First-principles data

When phosphorus incorporated on the sulfur sublattice (site 2 of 2) in SnSSe (space group P3m1) (sublattice concentration 1/8) is calculated with PET-OMat-S (machine-learned potential) (remark: doubtful: it includes the strain energy of another functional's geometry), the substitution energy is 1.76 eV.

When a neutral W-on-Se antisite (site 1 of 3) in W2SSe3 (space group P-3m1) (36-atom cell, from the pure elements) is calculated with MACE-MPA-0 (machine-learned potential) (remark: doubtful: it includes the strain energy of another functional's geometry), the defect formation energy is 4.63 eV.

We ran SevenNet-0 (machine-learned potential) on W<sub>5</sub>Mo (space group Cmmm) and found that its energy of formation is -0.01 eV/atom.

When a (110) film of Co (about 9 Å thick, with Ir for the outermost Co) is calculated with PBE, the density of states within about 0.2 eV of the Fermi level is 1.330 states/eV per atom, the spin polarisation near the Fermi level is -33.97 % and the largest spin moment on one atom is 1.736 μB.

We ran PBEsol on a sheet of 1T-HfS2 (space group P-3m1) (3 layers) and found that its hole mass (harmonic mean over directions) is 0.241 m_e.

We ran PBE on HgSnCO (space group R3m) and found that its energy of formation is 0.13 eV/atom.

When a (100) film of TiO2 (about 14 Å thick, with Se for the outermost O) is calculated with LDA, the density of states within about 0.2 eV of the Fermi level is 0.303 states/eV per atom.

Experiment gives GaSe (P63/mmc) a band gap of 2.3 eV (film, 3 layers, 77 K, scanning tunnelling spectroscopy). We ran HSE06@PBE on a sheet of β-GaSe (space group P63/mmc) (4 layers) and found that its calculated band gap is 1.83 eV.

Measurements on C (graphene, P63/mmc) find a work function of 4.6 eV (monolayer). When an atomically thin sheet of C (space group R-3m) (2-layer) is calculated with LDA, the work function is 4.64 eV.

As measured, BN (cubic, F-43m) has a density of 3.48 g/cm³ (theoretical full density). We ran rev-vdW-DF2 on BN (space group Fmm2) and found that its lattice constant a is 2.515 Å, its lattice constant b is 6.578 Å, its lattice constant c is 4.349 Å, its density is 2.291 g/cm³, its mean distance to the nearest neighbour is 1.451 Å and its mean spacing of the layers is 3.289 Å.

When nitrogen incorporated on the phosphorus sublattice (site 2 of 3) in In<sub>5</sub>AlP<sub>4</sub>As<sub>2</sub> (space group Cm) (sublattice concentration 1/12) is calculated with PBEsol, the lattice constant a is 7.122 Å, the lattice constant b is 12.38 Å, the lattice constant c is 7.098 Å, the mean distance from the doped site to its 4 nearest neighbours is 2.180 Å and the change in volume per atom is -2.893 %.

We ran PBE on a neutral lithium vacancy in LiHS (space group Ama2) (48 atoms/cell) and found that its net spin moment of the cell is 1 μB and its largest spin moment on one atom is 0.411 μB.

We ran PBE on cubic perovskite SrTaO<sub>3</sub> (space group Pm-3m) and found that its volume is 13.4 Å³/atom.

We ran MACE-MPA-0 (machine-learned potential) on a (11-20)-oriented surface of Al<sub>5</sub>PAs<sub>4</sub> (space group R3m) (4.0-Å-thick slab) and found that its surface energy is 0.63 J/m2.

When Zn<sub>4</sub>Se<sub>2</sub>STe (space group Pmm2) is calculated with r²SCAN, the mean electron mass is 0.14 m_e.

When SiGe<sub>3</sub>N<sub>4</sub>O<sub>2</sub> (space group P1) is calculated with PBEsol, the mean electron mass is 0.38 m_e.

Experimentally, ZnSe (phase not stated) has an ionisation energy of 6.82 eV (photothreshold). We ran LDA on a (10-10)-oriented surface of wurtzite ZnSe (3.5-Å-thick slab) and found that its ionization energy is 5.98 eV.

When a neutral carbon vacancy (next to 1 Hf, 2 Nb and 3 Ta) in HfTa<sub>2</sub>NbC<sub>4</sub> (space group P2/m) (32-atom supercell, referenced to the pure elements) is calculated with PBEsol, the defect formation energy is 0.42 eV.

When MgSnO<sub>2</sub> (space group P2<sub>1</sub>/m) is calculated with AM05 (remark: doubtful: it includes the strain energy of another functional's geometry), the energy of formation is -1.76 eV/atom.

We ran PBEsol on manganese incorporated on the tin sublattice (site 3 of 4) in SnGe (space group P3m1) (sublattice concentration 1/16) (remark: doubtful: the moment doesn't fit the electron count, so bands are partly filled on this k-mesh) and found that its net spin moment of the cell is 4.555 μB and its largest spin moment on one atom is 3.521 μB.

We ran AM05 on a neutral silicon antisite on the germanium site (site 2 of 5) in Ge<sub>5</sub>Si (space group P3m1) (24-atom simulation cell, Ge-rich chemical potentials) and found that its defect formation energy is -0.11 eV.

Experimentally, WS2 (R3m) has an ionisation energy of 5.74 eV (film, 1 layer). We ran optB88-vdW on an atomically thin sheet of WS<sub>2</sub> (space group P6<sub>3</sub>/mmc) (1 layer thick) and found that its ionization energy is 5.96 eV.

In experiments on AlSb (F-43m), the bulk modulus is 56 GPa. When AlSb is calculated with PBE+D3, the bulk modulus is 54 GPa.

We ran revPBE on a (100)-oriented surface of RuIr (space group C2/m) (8.8-Å-thick slab) and found that its density of states within about 0.2 eV of the Fermi level is 1.214 states/eV per atom.